When LiNbTe2 in P63/mmc is calculated with PET-OMAD, Reuss's bound at 300 K (on a structure that the potential relaxed and DFT didn't), the Reuss bulk modulus at 300 K by a learned potential is 54 GPa.
When Li2Mg5Ge2Te8 in P-3m1, #164 is calculated with r2SCAN+rVV10, the energy above competing phases is 61 meV/atom.
When LiPb3BiO5 in Cm, #8 is calculated with HSE06, the volume is 21.7 Å³ per atom.
When WAl5 in P6_322, #182 is calculated with PBEsol, the phonon-limited resistivity at 300 K along the best direction is 9.91 μΩ cm, the ratio of the highest to the lowest resistivity by direction is 1.52, the phonon-limited resistivity at 77 K by Ziman's formula is 1.16 μΩ cm, the rise of the phonon-limited resistivity with temperature at 300 K is 0.403 % per K, the Drude lifetime of the electrons at 300 K is 28.5 fs and the plasma energy in PBEsol is 3.92 eV.
We ran r2SCAN+rVV10 on SrThSb in I4/mmm and found that its magnetic moment is 0.00 μB per atom.
When YCI in C2/m is calculated with r2SCAN, for the best-conducting or the mean polarisation, the energy of the lowest plasmon for the best-conducting or the mean polarisation is 2.30 eV.
When YPd2Si2 in I4/mmm, #139 is calculated with anisotropic Eliashberg theory in r2SCAN, the superconducting temperature by anisotropic Eliashberg theory in r2SCAN is 0.3 K. When YPd2Si2 (I4/mmm) is measured, the superconducting temperature is 0.46 K.
When Li3CuTiSe4 in P-42m (temperature: 600, doping: 21) is calculated with scattering in proportion to the density of states in r2SCAN, the Seebeck coefficient with 10²¹ electrons per cm³ at 600 K, with scattering in proportion to the density of states is -9 μV/K and the Seebeck coefficient with 10²¹ holes per cm³ at 600 K, with scattering in proportion to the density of states is 105 μV/K.
We ran an independent-particle absorption spectrum (r2SCAN+rVV10, shifted to HSE06's gap) on Cs4Br9Cl3 in Pm, #6 (gap: HSE06, wavelength: 589, thickness: 500) and found that its computed height of the onset of absorption above the band gap is 0.06 eV, its refractive index at 589 nm is 2.11 and its birefringence at 589 nm is 0.758.
When CaTiN2 in P4/nmm, #129 is calculated with r²SCAN, the density is 3.58 g/cm³, the energy above competing phases is -91 meV/atom and the cohesive energy is 5.72 eV/atom.
We ran r²SCAN on TiNiBe4 in P-6m2 and found that its density is 3.99 g/cm³, its energy above competing phases is 37 meV/atom, its cohesive energy is 4.40 eV/atom and its states at Fermi level is 0.37 per eV per atom.
We ran r2SCAN+D4 on Cd4Te6O13Cl6 in P-1 and found that its magnetic moment is 0.00 μB per atom.
We ran r²SCAN on Heusler Ni2TiIn and found that its phonon-limited resistivity at 300 K is 55.5 μΩ cm.
When defect chalcopyrite ZnIn2Te4 is calculated with r2SCAN+rVV10, the static dielectric constant is 11.7.
When Na5AuSe12 in P21 is calculated with HSE06, the computed least direct gap is 1.64 eV.
When Mg2CoCuAl4 in Amm2, #38 is calculated with r²SCAN, the density is 3.66 g/cm³, the energy above competing phases is 71 meV/atom, the cohesive energy is 3.50 eV/atom and the states at Fermi level is 0.33 per eV per atom.